Task: estimate the GGA-PBEsol result for Ga5PAs2Sb2 (Imm2) (remark: without LO-TO splitting).
Answer: ω_max(Γ) 328 cm⁻¹

Q: What does PET-OMAD-S (machine-learned potential) give for CdZn3Se4 (R3m) (-2.4% biaxial strain in the (11-20) plane) (remark: without LO-TO splitting)?
A: The ω_max(Γ) is 243 cm⁻¹.

Q: What does HSE give for CuNiGe3O8 (Cm) (-2.25% biaxial strain in (100), no Poisson relaxation) (remark: without LO-TO splitting)?
A: The ω_max(Γ) is 797 cm⁻¹.

Task: estimate the HSE result for silica (SiO2) (Ibam) (remark: without LO-TO splitting).
Answer: ω_max(Γ) 1224 cm⁻¹
As measured, SiO2 (rutile (stishovite), P42/mnm) has a highest zone-centre phonon of 967 cm⁻¹ (Raman scattering).